tetragonal CoPt₂Ni [P4/mmm, No. 123] by MACE-MPA-0 (machine-learned potential) → volume 13.5 Å³ per atom
trigonal Co₂AlSi₂ [P3̄m1, No. 164], under biaxial strain of +1.5% in the (101̄0) plane by GGA-PBEsol → lowest ω_opt(Γ) (< 0 if imaginary) 202.3 cm⁻¹
tetragonal ScPdIn₅ [P4/mmm, No. 123] by HSE → volume 22.4 Å³ per atom
TiAuIn [F-43m] by DFT-LDA → electron effective mass 0.56 m0
Li2PbGeSe2S2 [Fmm2] by GGA-PBEsol → volume 21.6 Å³ per atom
monoclinic Nb₈Ni₃Ru [C2/m, No. 12], under biaxial strain of -2% in the (001) plane by HSE → volume 15.3 Å³ per atom
RbMgRhCl6 [P312] by evGW0@PBEsol → calculated Eg^dir 4.532 eV
tetragonal SrCuIn₂Ge [I4mm, No. 107], in the unit cell of SrAuIn₂Ge by r²SCAN → c-axis resistivity–mean free path product 67.98 10⁻¹⁶ Ω m²
tetragonal Ti₃Zn₂Ga [P4/mmm, No. 123] by DFT-LDA → DOS within ~0.2 eV of EF 0.929 states/eV per atom
trigonal ordered Sn₀.₅Si₀.₅S₀.₅Se₁.₅ [P3m1, No. 156] by r2SCAN+D3(BJ) → mh* (harmonic average over directions) 0.525 m0
rhombohedral BaGeTe₂ [R3̄m, No. 166] by HSE → calculated Eg^dir 2.205 eV, mh* (harmonic average over directions) 0.461 m0
hexagonal MgMoN₂ [P6₃/mmc, No. 194] by r²SCAN → unit-cell edge length a 2.911 Å, unit-cell parameter c 10.52 Å, ρ 6.379 g/cm3, average nearest-neighbor distance 2.127 Å, distance from magnesium to the closest atom in its first coordination shell 2.148 Å, maximum distance from Mg to its first-shell neighbors 2.148 Å [measured: a = 2.924 Å (powder XRD)]
tetragonal Pb₂TiSiO₆ [P4/mmm, No. 123] by WC (remark: doubtful) → electron effective mass 0.59 m0
ZrSe [P63/mmc] by DFT-LDA → DOS within ~0.4 eV of EF 0.381 states/eV per atom, relative energy vs. the P6̄m2 polymorph 62.99 meV atom⁻¹
orthorhombic K₂Li₂SnTe₄ [Fmm2, No. 42], under biaxial strain of +1.2% in the (001) plane by r²SCAN (remark: without LO-TO splitting) → highest optical phonon frequency at Γ 350 cm⁻¹
hafnium lead carbide MAX phase, under biaxial strain of -1.5% in the (0001) plane by PET-MAD-S 1.6 (machine-learned potential) → lowest ω_opt(Γ) (< 0 if imaginary) 45.72 cm⁻¹
monoclinic Nb₂CSe₂ [C2/m, No. 12] by HSE06+D3(BJ) → volume 16.2 Å³ per atom
rhombohedral MgHg₅ZnTe₇ [R3m, No. 160] by GGA-PBEsol (remark: without LO-TO splitting) → highest optical phonon frequency at Γ 257 cm⁻¹
orthorhombic ordered Mg₀.₂Cd₀.₈S₀.₄Se₀.₆ [Imm2, No. 44], under biaxial strain of +3% in the (001) plane by r²SCAN → energy difference ΔE with respect to the unstrained lattice 6.197 meV atom⁻¹, mean in-plane stress σ∥ (positive = tensile) 1.198 GPa
orthorhombic PrIrPt [Imma, No. 74] by MS-PBEl → volume 18.5 Å³ per atom
hexagonal Zr₂In [P6₃/mmc, No. 194] by GGA-PBEsol (remark: without LO-TO splitting) → highest optical phonon frequency at Γ 207 cm⁻¹
Rb3ClBr2 [P-3m1] by WC → formation enthalpy -1.90 eV/atom
monoclinic BeCd₂STe₂ [Cm, No. 8] by r²SCAN → transverse wave speed cT in a polycrystalline solid 2.017 km s⁻¹, θD from the mean sound velocity 223.5 K
orthorhombic Cs₂AuAs [Cmcm, No. 63] by r²SCAN → unit-cell edge length a 11.14 Å, cell parameter along the b axis 7.818 Å, unit-cell parameter c 6.797 Å, ρ 6.035 g/cm3, average nearest-neighbor distance 3.099 Å, distance from gold to the closest atom in its first coordination shell 2.502 Å